At the PBE+D3(BJ) level, Ga2TeSe [P-6m2, #187] shows a volume of 27.1 Å³/atom. At the DFT (PBE) level, NbVO5 [Pmn2_1, #31] shows a bulk modulus of 97 GPa. At the PBE+D3(BJ) level, ZnSiN2 [R3m] (remark: doubtful: it includes the strain energy of another functional's geometry) shows a formation energy of -0.56 eV/atom. At the rev-vdW-DF2 level, wurtzite indium phosphide shows a calculated widest gap near the Fermi level of 0.519 eV and a calculated gap between filled and empty levels of 0.519 eV. Experimentally, InP (P63mc) has a band gap of 1.42 eV (nanostructure, 300 K, photoluminescence). According to GLLB-SC, Ge2SnN4 [Cc, #9] (remark: doubtful) has a hole mass (harmonic mean over directions) of 1.649 m_e. At the PET-OMat-S (machine-learned potential) level, the (110) surface of zinc-blende CdSe [F-43m] (13.1 Å film) shows a surface energy of 0.26 J/m2. According to r2SCAN+D3(BJ), a 2D sheet of Mg3ICl5 [P31m, #157] (1 layer) has a mean distance to the nearest neighbour of 2.539 Å, a height between the outermost atoms of 3.211 Å and a lattice constant a of 6.400 Å. At the RPBE level, NaCuZn2H6 [Fm-3m, #225] shows a formation energy of 0.38 eV/atom. At the DFT (r2SCAN) level, the (100) surface of RuB2 [Pmmn] (8.5 Å film) shows a surface energy of 2.69 J/m2. At the rev-vdW-DF2 level, SnGePCl [Pmn21] (remark: without LO-TO splitting) shows a highest zone-center phonon frequency of 330 cm-1. According to PET-OMAD-S (machine-learned potential), the Ga_Si defect in PdSi (palladium monosilicide) [P2_13, #198] (1 in 16) has a substitution energy of -0.59 eV. At the r2SCAN+D3(BJ)-ATM level, the Ge_N defect in InN (indium nitride) (1 in 18) shows a largest spin moment on one atom of 0.194 μB.